[HSE] monoclinic Fe2P5O16 (space group P2/c): calculated band gap = 0.27 eV
[r²SCAN+rVV10] orthorhombic La5Ag2N2 (space group Ima2): calculated band gap = 0.00 eV
[HSE] tetragonal EuIrSiN (space group P4/nmm): calculated band gap = 0.00 eV
[r²SCAN+rVV10] orthorhombic BaS3 (space group Aea2): calculated band gap = 1.33 eV; vs experiment: BaS3 (P-421m): optical gap = 2.6 eV (give or take 0.1, at room temperature, from a Tauc plot of transmittance, on a polycrystalline film)
[HSE] triclinic C16H26Cl4N2O8Pt (space group P-1): calculated band gap = 3.71 eV
[HSE] monoclinic K5WO6 (space group C2/m): calculated band gap = 0.74 eV
[HSE] InB3O6 (space group Ibam): calculated band gap = 4.28 eV
[r²SCAN] orthorhombic Hf3Ni4P4 (space group Immm): calculated band gap = 0.00 eV